rhombohedral AlSb (R-3m), at p = 8 GPa
functional: DFT-LDA
mean density of states in a window of roughly ±0.2 eV centred on E_F: 0.483 states/eV per atom
average Fermi velocity: 14.60 10⁵ m/s

monoclinic HfO₂ (P2₁/c)
functional: MACE-MPA-0+D3(BJ) (machine-learned potential)
cell volume per atom: 12 A^3/atom
observed: volume = 11.53 Å³/atom (diffraction)

rhombohedral BaCO₃ (R32)
functional: PBE+D3
remark: doubtful: it includes the strain energy of another functional's geometry
enthalpy of formation: -2.3 eV atom⁻¹
observed: BaCO3 (witherite, Pnma): formation enthalpy = -1218.8 kJ/mol (298.15 K)

orthorhombic FeNiGe₂ (Pmc2₁), (001) in-plane biaxial strain of -2.25%, no out-of-plane cell relaxation
functional: PET-OMat-S (machine-learned potential)
ΔE vs. the undeformed cell: 12.82 meV/atom
avg. in-plane stress (+ = tension): -7.323 GPa

L12 AuCu₃ (Pm-3m)
functional: DFT (PBEsol)
cell volume per atom: 13 A^3/atom
observed: volume = 13.08 Å³/atom (diffraction)

monoclinic Na₂NiTiO₄ (P2/m), biaxially strained by +1.5% in the (100) plane
functional: PBEsol+U
magnetic moment per atom: 0.2 Bohr magnetons per atom

monoclinic Y₂HfTiO₇ (Cm)
functional: DFT (PBE)
cell volume per atom: 16 A^3/atom

WMoO4 (Cm), at 4.5 GPa
functional: PBE+D3(BJ)
lattice parameter a: 9.627 Å
lattice constant b: 2.810 Å
c lattice constant: 4.868 Å
density ρ: 8.796 g/cm3
mean nearest-neighbour distance: 2.029 Å
distance from molybdenum to the closest atom in its first coordination shell: 2.037 Å

CuPt-ordered Ga₀.₅Al₀.₅As
functional: GFN1-xTB (tight binding)
cell volume per atom: 23 A^3/atom

B2 MgAu
functional: PW91
cell volume per atom: 18 A^3/atom
observed: volume = 17.31 Å³/atom (diffraction)

cubic KNbO₃ (Pm-3m), biaxially strained by +3% in the (001) plane
functional: GW (G0W0@PBE)
calculated E_g (direct): 2.740 eV

monoclinic ScB₄Al₃N₈ (Pm)
functional: r2SCAN meta-GGA
avg. NN distance at the B site (4 neighbors): 1.672 Å

tetragonal GaS (I4/mcm)
functional: WC
remark: doubtful: it includes the strain energy of another functional's geometry
enthalpy of formation: -0.5 eV atom⁻¹
observed: GaS (P63/mmc): formation enthalpy = -210 kJ/mol (298 K, thermochemical tables)

trigonal PdTe₂ (P-3m1)
functional: PBE+D3(BJ)
remark: without LO-TO splitting
maximum zone-center phonon frequency (no LO-TO splitting): 183 1/cm

monoclinic Mg₂CdCaTe₄ (Cm)
functional: r2SCAN meta-GGA
cell volume per atom: 37 A^3/atom

Ga2B4N5As (P3m1)
functional: DFT-LDA
remark: doubtful: it includes the strain energy of another functional's geometry
enthalpy of formation: -0.7 eV atom⁻¹

orthorhombic GeSi₅ (Imm2)
functional: DFT-LDA
B_0: 93 GPa

TaMoSe₄, two-dimensional structure, biaxial strain ε_∥ = -2.4%
functional: PBE+rVV10L
mean density of states in a window of roughly ±0.2 eV centred on E_F: 0.657 states/eV per atom

hexagonal VN (P-6m2), lattice fixed to that of NbN
functional: r2SCAN meta-GGA
minimum optical phonon frequency ω_min at the Γ point (imaginary modes negative): 133.7 1/cm

cubic TaO (Pm-3m)
functional: r2SCAN+rVV10
cell volume per atom: 12 A^3/atom
observed: TaO (Fm-3m): volume = 10.50 Å³/atom (diffraction)

trigonal HfCr₅CN₅ (P3m1)
functional: DFT (PBE)
remark: doubtful
cell volume per atom: 9 A^3/atom

monoclinic HfSn₃O₈ (C2/m)
functional: HSE06@PBE
calculated E_g (direct): 3.707 eV

orthorhombic Ca₄Fe₆O₁₃ (Fmm2)
functional: PBE+U
lattice parameter a: 12.95 Å
lattice constant b: 12.98 Å
c lattice constant: 9.156 Å

Hf3Zn (Pmm2)
functional: DFT (PBE)
cell volume per atom: 21 A^3/atom

GeSiO4 (P321)
functional: MS2
remark: doubtful: it includes the strain energy of another functional's geometry
enthalpy of formation: -2.1 eV atom⁻¹

cubic Na₃SI (Pm-3m)
functional: r2SCAN+D4
hole effective mass (harmonic mean over directions): 1.061 m_e
polycrystalline shear modulus in the Voigt-Reuss-Hill approximation: 13.09 GPa
VRH Young's modulus: 32.58 GPa
polycrystalline Poisson's ratio ν (Hill average): 0.244
v_L (polycrystal): 3.861 km/s

rhombohedral In₄Ga₃P₇ (R3m)
functional: DFT (PBE)
enthalpy of formation: -0.3 eV atom⁻¹

BaCuRuAs2 (I-4m2), +1.5% biaxial strain in the (001) plane
functional: r2SCAN meta-GGA
ε_zz (z normal to the (001) plane): -1.744 %

tetragonal Cs₂CuAsBr₆ (P4/mmm)
functional: PET-OMAD-S (machine-learned potential)
polycrystalline shear modulus in the Voigt-Reuss-Hill approximation: 15.56 GPa
VRH Young's modulus: 39.66 GPa
second-order elastic constant C11: 60.16 GPa
second-order elastic constant C12: 17.45 GPa
second-order elastic constant C13: 17.63 GPa
second-order elastic constant C33: 41.35 GPa

cubic W₂Pt (Fm-3m)
functional: DFT-LDA
remark: without LO-TO splitting
maximum zone-center phonon frequency (no LO-TO splitting): 139 1/cm

monoclinic Ga₂AlPAs₂ (Pm), biaxially strained by +2% in the (001) plane
functional: GFN1-xTB (tight binding)
ΔE vs. the undeformed cell: 6.986 meV/atom
avg. in-plane stress (+ = tension): 2.421 GPa

NbTi2Si2Ge (P2/m), +3% biaxial strain in the (001) plane
functional: r2SCAN meta-GGA
cell volume per atom: 16 A^3/atom